Calculated properties

KCsTeCl4I2 (I-4m2, tetragonal) was studied in RS-DDH, where its calculated E_g equals 3.27 eV.
Within DFT-PBEsol, the (100) surface of KNaNbOF5 (P4/nmm) (6.0 Å film) is found to have a calculated E_g of 4.89 eV.
GeCr2VS6 (R3) was studied in DFT-HSE06, where its calculated E_g equals 0.00 eV.
the francium sodium lithium phosphide Fr2Na3LiP2 (Pm, monoclinic) was studied in r2SCANh, where its calculated E_g equals 1.03 eV.
Within HSE03, a (010) film of Ta2NbP (about 14 Å thick (on the ordered crystal's own axes), with V for the outermost Nb) is found to have a calculated E_g of 0.00 eV.
Within optB88-vdW, face-centered cubic Rh(001) surface (13.2 Å thick) is found to have a calculated E_g of 0.00 eV. In the lab, bulk Rh (Fm-3m) shows a band gap of 0 eV (a metal, no gap).
ordered V3As0.75P0.25 (Fm-3, cubic) was studied in PBEsol+DMFT, where its calculated E_g equals 0.00 eV.
the lutetium manganese germanide LuMn2Ge2 (I4/mmm, tetragonal) was studied in PBEsol+SOC, where its calculated E_g equals 0.00 eV.